Computed values

Within hybrid DFT (HSE06), Ba3ZrO5 (Amm2) is found to have a calculated band gap E_g of 4.17 eV.
Within HSE06+D3, monoclinic molybdenum(VI) oxide (P2₁, #4) is found to have a calculated band gap E_g of 3.27 eV. Experimentally, MoO3 (Pnma) has a band gap of 2.9 eV (crystalline).
Within GW (G₀W₀@r²SCAN), RbKTeSe2 (Cm) is found to have a calculated band gap E_g of 2.05 eV.
orthorhombic Tl₃NbO₄ (Imm2, #44) was studied in hybrid DFT (HSE06), where its calculated band gap E_g equals 3.57 eV.
cubic ThBi₃ (Pm3̄m, #221) was studied in r²SCAN+rVV10, where its calculated band gap E_g equals 0.00 eV.
Within DFT (r2SCAN), orthorhombic ScZr₂Se₄ (Cmmm, #65) is found to have a calculated band gap E_g of 0.00 eV.
tetragonal HoZnCH (P4/nmm, #129) was studied in hybrid DFT (HSE06) (remark: 4f levels left out), where its calculated band gap E_g equals 0.63 eV.
Within hybrid DFT (HSE06), orthorhombic sodium hydrogen selenide (Pmn2₁, #31) is found to have a calculated band gap E_g of 3.48 eV.
NaSnBr3 (P63) was studied in DD-r²SCANH with spin-orbit coupling, where its calculated band gap E_g equals 3.23 eV.
Within DD-r²SCANH with spin-orbit coupling, orthorhombic barium orthotitanate (Fmm2, #42) is found to have a calculated band gap E_g of 4.36 eV.
Within hybrid DFT (HSE06), monoclinic LiWO₃(OH)·H₂O (P2₁, #4) is found to have a calculated band gap E_g of 3.79 eV.
Within DFT (r2SCAN), trigonal barium tantalum oxynitride (P3₁, #144) is found to have a calculated band gap E_g of 1.92 eV. Experiment gives BaTaO2N (cubic perovskite, Pm-3m) a band gap of 1.8 eV (powder, diffuse reflectance).